Task: estimate the RS-DDH result for Ge on the Si site in monoclinic CaZrSi₂O₇ (#5) (1 of 6 replaced).
Answer: calculated largest energy gap near the Fermi level 7.737 eV and calculated E_LUMO − E_HOMO 7.737 eV

Q: What does DFT-PBEsol give for monoclinic Fe₅Pt₄Pd (#12)?
A: The density of electronic states g(E) within roughly 0.4 eV on either side of the Fermi level is 0.766 states/eV per atom, the spin polarisation near the Fermi level is -33.29 % and the maximum local spin moment is 2.918 μB.

Q: What does MS0 give for cubic K₂MnH₆ (#225) (remark: doubtful)?
A: The harmonic mean of the directional hole effective masses is 3.228 m_0.

As measured, undoped Lu2SiO5 (C2/c) has an optical gap of 6.6 eV (8 K).
Task: estimate the DFT (r2SCAN) result for Zn on the Si site in X1-Lu₂SiO₅ (1 of 4 replaced).
Answer: calculated largest energy gap near the Fermi level 4.157 eV and calculated E_LUMO − E_HOMO 0.058 eV

Q: What does PBEsol+DMFT give for orthorhombic Co₅Pt₆Ni (#71)?
A: The max. long-lived d moment (PM state) is 1.278 μB, the largest unscreened (instantaneous) d-shell local moment is 1.797 μB and the m*/m_band is 2.684.

Task: estimate the DFT-PBEsol result for tetragonal Dy₂CuGa (#123) (remark: not the ground state).
Answer: net spin moment 2.36 μ_B/atom

Task: estimate the hybrid DFT (HSE06) result for a (001) slab of monoclinic Pt₂AuAg₈ (#12) (slab thickness = 18.3 Å) (remark: doubtful: it includes the strain energy of another functional's geometry).
Answer: surface formation energy 1.28 J m-2

Task: estimate the DFT-PBEsol result for rhombohedral Nb₂Mn₃Ge (#166).
Answer: E_form -0.31 eV per atom

Q: What does DFT (r2SCAN) give for KSrRhH6 (F-43m)?
A: The a-axis length is 7.732 angstrom.

Task: estimate the SCAN+rVV10 result for orthorhombic V₂Fe₃Pt₃ (#21) (remark: doubtful: it includes the strain energy of another functional's geometry).
Answer: mixing enthalpy with respect to I4/mmm VPt₃ and I4/mmm VFe₃ -226.0 meV/atom

Q: What does DFT (r2SCAN) give for an ultrathin sheet of monoclinic AgCrP₂S₆ (#13) (1L) (remark: not the ground state)?
A: The net spin moment is 0.30 μ_B/atom.

Q: What does HISS give for a (001) slab of tetragonal DyAgTe₂ (#113) (slab thickness = 4.7 Å)?
A: The net spin moment is 1.25 μ_B/atom.

Task: estimate the HISS result for UNI (P4/nmm).
Answer: net spin moment 0.67 μ_B/atom

Task: estimate the hybrid DFT (HSE06) result for TiPtS2Se2 (Pm).
Answer: calculated largest energy gap near the Fermi level 1.074 eV and calculated E_LUMO − E_HOMO 1.074 eV

Q: What does DFT (LDA) give for a (101) slab of tetragonal Ti₅GeSb₂ (#140) (slab thickness = 6.9 Å)?
A: The density of electronic states g(E) within roughly 0.2 eV on either side of the Fermi level is 1.346 states/eV per atom.

Q: What does DFT (r2SCAN) give for Cd on the Al site (13-fold site) in rhombohedral LaIr₂PdAl₄ (#166) (1 of 16 replaced)?
A: The a-axis length is 4.259 angstrom, the c-axis lattice parameter is 27.24 angstrom, the mean distance between the dopant and its 13 nearest neighbours is 2.848 angstrom and the ΔV/V (per-atom volumes) is 1.047 %.

Q: What does DFT (r2SCAN) give for the (110) surface of VPdAu (I4mm) (7.8 Å film) (remark: doubtful)?
A: The work function φ is 4.49 eV.

Task: estimate the r²SCAN+D3(BJ) result for a neutral missing S atom (site 6 of 10) in rhombohedral ordered W₀.₈Mo₀.₂S₂ (#160) (45-atom simulation cell, with respect to the elemental phases).
Answer: ΔEf 3.29 eV

Q: What does N12-SX give for a (100) slab of tetragonal ordered In₀.₈Al₀.₂As (#82) (slab thickness = 19.0 Å)?
A: The calculated bandgap energy is 1.51 eV.

Task: estimate the hybrid DFT (HSE06) result for Nb on the Ti site (site 4 of 8) in trigonal Ti₈Al₂C₃N₃ (#156) (doped with 12.5% niobium).
Answer: density of electronic states g(E) within roughly 0.4 eV on either side of the Fermi level 0.272 states/eV per atom

Task: estimate the SevenNet-0 (machine-learned potential) result for monoclinic W₂Co₃CuNi₂ (#5) (remark: doubtful: it relaxed to a cell whose proportions differ from the given one's by over 8%).
Answer: E_form 0.01 eV per atom

Q: What does hybrid DFT (HSE06) give for the (110) surface of Hf2Zn2Ga (Cmmm) (8.0 Å film)?
A: The work function φ is 3.75 eV.

Task: estimate the DFT (r2SCAN) result for a neutral Mo antisite on the Y site (site 1 of 2) in orthorhombic Y₃MoC₃ (#63) (simulation box of 28 atoms).
Answer: density of electronic states g(E) within roughly 0.4 eV on either side of the Fermi level 0.353 states/eV per atom

Task: estimate the DFT (r2SCAN) result for C substituting for B in BaSrPt8B2 (P6/mmm) (1 in 6).
Answer: substitution energy 2.38 eV

Q: What does rev-vdW-DF2 give for SnTe2 (I4/mmm)?
A: The density of electronic states g(E) within roughly 0.4 eV on either side of the Fermi level is 0.610 states/eV per atom.

Q: What does DFT (r2SCAN) give for W substituting for Sc in Sc4Ir7Ge6 (Im-3m) (1 in 8)?
A: The substitution energy is 4.34 eV.

Q: What does hybrid DFT (HSE06) give for a (100) slab of orthorhombic KCO₂H (#63) (slab thickness = 8.8 Å)?
A: The conduction band minimum below the vacuum level is 1.56 eV.

Q: What does OFR2 give for cubic Rh₃Ga (#221)?
A: The calculated bandgap energy is 0.00 eV.

Task: estimate the hybrid DFT (HSE06) result for tetragonal Mg₂PdBi (#123) (remark: doubtful: it includes the strain energy of another functional's geometry).
Answer: E_form -0.50 eV per atom

Q: What does hybrid DFT (HSE06) give for triclinic Ta₃WCo₆ (#1)?
A: The density of electronic states g(E) within roughly 0.4 eV on either side of the Fermi level is 0.525 states/eV per atom.

Task: estimate the DFT-PBEsol result for Sr substituting for Cs in CsAuH3 (I4/mmm) (1 in 6).
Answer: substitution energy 0.00 eV

Task: estimate the r²SCAN+D3(BJ) result for As on the Se site (site 2 of 4) in orthorhombic NbW₃Se₈ (#25) (1 of 16 replaced).
Answer: a-axis length 3.344 angstrom, lattice parameter b 12.83 angstrom, c-axis lattice parameter 5.795 angstrom, mean distance between the dopant and its 3 nearest neighbours 2.534 angstrom and ΔV/V (per-atom volumes) -0.546 %